Computed values

[r2SCAN meta-GGA] Li6ZnGe2 in P3m1, #156: volume = 14.6 Å³ per atom
[r2SCAN+U] BiNiO(AsO4) in P-1, #2: volume = 13.1 Å³ per atom; vs measured: volume 12.98 Å³/atom (diffraction)
[r2SCAN+rVV10] K4BeAs2 in R-3m, #166: volume = 33.7 Å³ per atom; vs measured: volume 34.33 Å³/atom (diffraction)
[OFR2] MgTi3Ni4 in R-3m, #166: volume = 13.3 Å³ per atom
[HSE06 hybrid DFT] Sr2CuGaO3S in P4/nmm, #129: volume = 14.7 Å³ per atom
[r2SCAN+rVV10] La6FeTl2 in C2/m: volume = 30.8 Å³ per atom
[r2SCAN+U] TiVO4 in P2/c, #13: volume = 10.0 Å³ per atom
[r2SCAN+rVV10] AgCuCdSiTe4 in I-4, #82: volume = 29.2 Å³ per atom